{"compound": "Y₅Ge₄", "space_group": "Pnma", "method": "DFT (PBEsol)", "bulk elastic modulus [GPa]": 76}
{"compound": "In₃Ag₃Mg", "space_group": "Ia-3d", "method": "r2SCAN meta-GGA", "bulk elastic modulus [GPa]": 64}
{"compound": "Os₂ThSiC", "space_group": "Cmcm", "method": "r2SCAN+rVV10", "bulk elastic modulus [GPa]": 234}
{"compound": "AlCo₂Si₂", "space_group": "P-3m1", "method": "DFT-LDA", "bulk elastic modulus [GPa]": 204}
{"compound": "C₂N₂", "space_group": "Pbca", "method": "r2SCAN meta-GGA", "bulk elastic modulus [GPa]": 5, "measured": "C2N2 (Pnnm): bulk modulus 365 GPa (single crystal, single-crystal XRD on decompression)"}
{"compound": "AlNi₆Ta", "space_group": "P6₃/mmc", "method": "r2SCAN meta-GGA", "bulk elastic modulus [GPa]": 227}
{"compound": "Fe₁₃O₁₅", "space_group": "P-1", "method": "r2SCAN+U", "bulk elastic modulus [GPa]": 154}
{"compound": "Ni2N", "space_group": "Pnnm", "method": "r2SCAN meta-GGA", "bulk elastic modulus [GPa]": 199}
{"compound": "Zr4CoPd", "space_group": "P4/mcc", "method": "r2SCAN meta-GGA", "bulk elastic modulus [GPa]": 126}
{"compound": "OsNiTi", "space_group": "P6₃/mmc", "method": "r2SCAN meta-GGA", "bulk elastic modulus [GPa]": 256}
{"compound": "Ti2CN", "space_group": "P4/mmm", "method": "DFT (PBEsol)", "bulk elastic modulus [GPa]": 287}
{"compound": "C₁₂N₂F₁₀", "space_group": "C2/c", "method": "r2SCAN+rVV10", "bulk elastic modulus [GPa]": 18}
{"compound": "cryolite-type CrNa₃F₆", "method": "r2SCAN+rVV10", "bulk elastic modulus [GPa]": 58}
{"compound": "Ta₁₁LiSi₂₄", "space_group": "C2", "method": "r2SCAN meta-GGA", "bulk elastic modulus [GPa]": 183}
{"compound": "Rh₂NiF₉", "space_group": "P321", "method": "r2SCAN meta-GGA", "bulk elastic modulus [GPa]": 43}
{"compound": "Ni2BiTe", "space_group": "P-6m2", "method": "DFT (PBEsol)", "bulk elastic modulus [GPa]": 113}
{"compound": "2H delafossite AlCuO₂", "method": "DFT (PBEsol)", "bulk elastic modulus [GPa]": 182, "measured": "AlCuO2 (R-3m): bulk modulus 200 GPa (high-pressure X-ray diffraction)"}
{"compound": "MoTi₂Pb₂₇O₃₃", "space_group": "P1", "method": "r2SCAN+rVV10", "bulk elastic modulus [GPa]": 42}
{"compound": "SnTe₃", "space_group": "P2₁/m", "method": "r2SCAN+rVV10", "bulk elastic modulus [GPa]": 22}
{"compound": "Al₅Ni₃Hf₂", "space_group": "Fm-3m", "method": "r2SCAN meta-GGA", "bulk elastic modulus [GPa]": 143}
{"compound": "BiTlLi₂", "space_group": "Fm-3m", "method": "r2SCAN+rVV10", "bulk elastic modulus [GPa]": 33}
{"compound": "Sb16Te3", "space_group": "R-3m", "method": "r2SCAN+D4", "bulk elastic modulus [GPa]": 37}
{"compound": "Bi₂AgNi", "space_group": "P-3m1", "method": "r2SCAN+rVV10", "bulk elastic modulus [GPa]": 82}
{"compound": "Co2AuTe4", "space_group": "Fd-3m", "method": "r2SCAN+rVV10", "bulk elastic modulus [GPa]": 88}